Simulation summary

Q: What does EAM (force field) give for the Ta-Co-Ni-Al compound TaCoNiAl in R-3m (2 + 2 superlattice)?
A: The atomic volume is 13.7 Å³ per atom.

Task: estimate the DFT (PBEsol) result for the strontium nickel platinum germanide SrNiPtGe in P2/m (1 + 1 superlattice).
Answer: E_f -0.56 eV atom⁻¹

In experiments on WS2 (P63/mmc), the formation enthalpy is -259.4 kJ/mol (thermochemical tables).
Q: What does optB88-vdW give for 3R-WS2 (remark: doubtful: it includes the strain energy of another functional's geometry)?
A: The E_f is -0.97 eV atom⁻¹.

Q: What does PBEsol+DMFT give for the iron cobalt ruthenium germanide FeCoRuGe in F-43m (1 + 1 superlattice)?
A: The largest paramagnetic-state d-shell local moment at long times is 2.651 μ_B and the largest instantaneous d-shell moment m_inst is 2.833 μ_B.

Q: What does DFT (r2SCAN) give for the Nb-V-Mo-Al compound NbVMoAl in Ama2?
A: The E_f is -0.20 eV atom⁻¹.

Task: estimate the PET-OMAD-S (machine-learned potential) result for the Ba-Ca-Pb compound BaCaPb in Pnma.
Answer: atomic volume 37.5 Å³ per atom

Q: What does PET-OMat-S (machine-learned potential) give for Ni2BC in Amm2 (1 + 1 superlattice)?
A: The atomic volume is 8.1 Å³ per atom.

Task: estimate the DFT (r2SCAN) result for the Mn-Fe-Ni-Ga compound MnFeNi4Ga2 in P4/mmm.
Answer: theoretical band gap Eg 0.00 eV

Task: estimate the DFT (PBEsol) result for ordered HfSnSSe2.5Te0.5 in P3m1 (2 + 2 superlattice) (remark: doubtful: it includes the strain energy of another functional's geometry).
Answer: E_f -0.81 eV atom⁻¹

Q: What does DFT (PBEsol) give for ordered CdTe0.5S0.5Se2 in C2/m (1 + 1 superlattice)?
A: The D(E) averaged from about 0.4 eV below to about 0.4 eV above EF is 0.200 states/eV per atom.

Q: What does PBEsol+DMFT give for the Cr-W compound CrW3 in Immm?
A: The theoretical band gap Eg is 0.00 eV.

Q: What does rev-vdW-DF2 give for ordered Ga0.5Al0.5Se0.5S0.5 in P3m1?
A: The atomic volume is 23.4 Å³ per atom.

When Ag3Sn (Pmmn) is measured, the formation enthalpy is -18.76 kJ/mol (298.15 K, solid-state EMF at 327-427 K).
Q: What does hybrid DFT (HSE06) give for ε-Ag3Sn in Pmmn (remark: doubtful: it includes the strain energy of another functional's geometry)?
A: The E_f is -0.03 eV atom⁻¹.

Task: estimate the HISS result for the Mg-Zr-Co-Ni compound MgZrCo2Ni2 in P-4m2 (2 + 2 superlattice) (remark: doubtful: the cells may be in different spin or electronic states, so their differences needn't come from the stated change).
Answer: D(E) averaged from about 0.4 eV below to about 0.4 eV above EF 0.334 states/eV per atom, near-EF spin polarization 5.22 % and largest atomic spin magnetic moment 1.611 μ_B

Task: estimate the SevenNet-l3i5 (machine-learned potential) result for the Fe-Co-In compound Fe3CoIn4 in P4/mmm.
Answer: incompressibility 144 GPa

Q: What does DFT (PBEsol) give for the strontium copper silicide SrCu3Si in P4/nmm?
A: The atomic volume is 17.1 Å³ per atom.

Task: estimate the DFT (LDA) result for the aluminum niobium oxide AlNbO4 in Fd-3m (remark: doubtful: it includes the strain energy of another functional's geometry).
Answer: E_f -3.00 eV atom⁻¹

Q: What does MS-PBEl give for BaNi3 in R-3m?
A: The D(E) averaged from about 0.4 eV below to about 0.4 eV above EF is 1.016 states/eV per atom.

Q: What does DFT (LDA) give for the zirconium vanadium telluride ZrVTe4 in P-3m1 (1 + 1 superlattice)?
A: The net magnetization is 0.20 μB/atom.

Q: What does hybrid DFT (HSE06) give for ordered Sn0.5Si0.5O2 in I-4m2?
A: The theoretical band gap Eg is 4.05 eV.

Task: estimate the DFT (PBEsol) result for ordered Hf1.5Zr1.5Pt2Ni in P-1 (2 + 2 superlattice).
Answer: D(E) averaged from about 0.4 eV below to about 0.4 eV above EF 0.724 states/eV per atom

Q: What does DFT (LDA) give for NaLiTiCrSe4 in P2 (2 + 2 superlattice)?
A: The near-EF spin polarization is 43.62 % and the largest atomic spin magnetic moment is 3.094 μ_B.

Experiment gives Pd3Pb (Pm-3m) a formation enthalpy of -0.307 eV per atom (give or take 0.032, by direct synthesis calorimetry).
Task: estimate the PET-MAD-S 1.6 (machine-learned potential) result for L12 Pd3Pb.
Answer: E_f -0.32 eV atom⁻¹

Q: What does DFT (r2SCAN) give for Ca2Ni3CuSiGe in P3m1 (2 + 2 superlattice)?
A: The E_f is -0.45 eV atom⁻¹.